DFT results

We ran r2SCAN+rVV10 on Zn$_4$P$_2$S(103) surface (P4$_2$/nmc) and found that its ionization potential is 4.39 eV.
We ran r2SCAN+rVV10 on Mg$_2$VSe$_4$F (C2/m) (remark: the magnetic order is undecided) and found that its net magnetic moment is 0.27 μB per atom.
When Ca(BrO$_3$)$_2$(100) surface (Fdd2) is calculated with DFT-r2SCAN, the ionization potential is 7.49 eV.
When the titanium tungsten nitride Ti$_{10}$W$_3$N$_{15}$ (P6$_3$/mcm) (nonmagnetic calculation) is calculated with DFT-r2SCAN, the volume is 10.0 Å³ per atom.
We ran r2SCAN+rVV10 on Y$_2$GeS (R$\bar{3}$m) and found that its bulk modulus is 77 GPa.
When the (331) facet of scandium iridium tin boride ScIr$_6$SnB (F$\bar{4}$3m) is calculated with DFT-r2SCAN, the surface energy is 2.45 J/m².
When LiSiBO$_4$(103) surface (Pc) is calculated with DFT-r2SCAN, the surface energy is 1.05 J/m².
We ran DFT-r2SCAN on the gallium niobium oxide Ga$_2$NbO$_5$ (Cc) and found that its calculated band gap is 2.45 eV.
We ran DFT-r2SCAN on the magnesium scandium sulfide MgSc$_2$S$_4$ (Cmmm) and found that its bulk modulus is 79 GPa.
We ran DFT-r2SCAN on cubic LaAlO$_3$(310) surface and found that its surface energy is 1.80 J/m².
When the copper magnesium molybdenum nitride CuMgMo$_2$N$_3$ (P3m1) is calculated with DFT-r2SCAN, the formation energy is -0.71 eV per atom.
When the tantalum copper carbide Ta$_5$CuC$_4$ (P6$_3$/mmc) is calculated with DFT-r2SCAN, the formation energy is -0.53 eV per atom.
We ran r2SCAN+rVV10 on berndtite (SnS$_2$) (P$\bar{3}$m1) and found that its volume is 23.1 Å³ per atom.
When Pd5As3 (P21/m) (compare: mixture) is calculated with BEEF-vdW, the formation energy in BEEF-vdW is -0.310 eV per atom, the spread of the formation energy over BEEF-vdW's ensemble is 0.083 eV per atom, the spread of the energy above the mixture of its competing phases is 16 meV per atom and the share of the ensemble in which it lies below the mixture of its competing phases is 56 %.
We ran r2SCAN+U on Mn$_2$O$_2$(SO$_4$) (R3m) and found that its bulk modulus is 53 GPa.
We ran DFT-r2SCAN on the (331) surface of CoFe3N4 (P-43m) and found that its surface energy is 1.55 J/m².
We ran DFT-HSE06 on the manganese uranium oxide Mn$_6$UO$_{12}$ (P$\bar{1}$) and found that its calculated least direct gap is 2.59 eV.
We ran DFT-r2SCAN on Ge2WO5 (P21) and found that its formation energy is -1.76 eV per atom.
We ran DFT-r2SCAN on the strontium zirconium oxide SrZrO$_3$ (P2$_1$/c) and found that its bulk modulus is 112 GPa. Experiment gives SrZrO3 (Pnma) a bulk modulus of 157 GPa (powder, quoted from McKnight et al. and Knight and Bull).
We ran r2SCAN+U on the titanium technetium oxide TiTcO$_4$ (C2/m) and found that its shear modulus is 93 GPa and its Young's modulus is 245 GPa.
When the (210) facet of strontium bromide SrBr$_2$ (P4$_2$/mnm) is calculated with DFT-r2SCAN (remark: perhaps lowered by a distortion), the surface energy is 0.23 J/m².
We ran DFT-r2SCAN on CuIn$_2$GeO$_6$ (Pna2$_1$) and found that its net magnetic moment is 0.00 μB per atom.
We ran DFT-PBEsol on intermetallic Mn$_2$CuBe$_7$Al$_2$ (R$\bar{3}$m) and found that its calculated band gap is 0.00 eV.
We ran DFT-r2SCAN on the (10$\bar{1}$0) facet of beryllium aluminum oxide Be$_{15}$Al$_4$O$_{21}$ (P31m) and found that its surface energy is 1.53 J/m².
We ran r2SCAN+rVV10 on the (101) surface of Ba2As (I4/mmm) and found that its work function is 2.17 eV.
When TiGe$_2$O$_4$ (P4$_2$/mbc) is calculated with r2SCAN+U, the volume is 13.8 Å³ per atom.
When the magnesium iridium oxide Mg$_3$IrO$_5$ (C2/m) is calculated with DFT-r2SCAN, the net magnetic moment is 0.00 μB per atom.
When the strontium titanium hydride SrTi$_2$H$_6$ (P$\bar{1}$) is calculated with r2SCAN+rVV10, the volume is 10.5 Å³ per atom.
When ZnHfN (I4/mmm) is calculated with DFT-r2SCAN, the formation energy is -0.97 eV per atom.
When BaSe$_2$S (P$\bar{4}$2$_1$m) is calculated with r2SCAN+rVV10, the shear modulus is 22 GPa and the Young's modulus is 54 GPa.
We ran r2SCAN+rVV10 on Mg$_2$(CH$_2$O$_2$N)(BO$_3$) (C2) and found that its shear modulus is 12 GPa and its Young's modulus is 33 GPa.
When Pt3Zn5Sn2 (P63mc) is calculated with DFT-r2SCAN, the net magnetic moment is 0.00 μB per atom.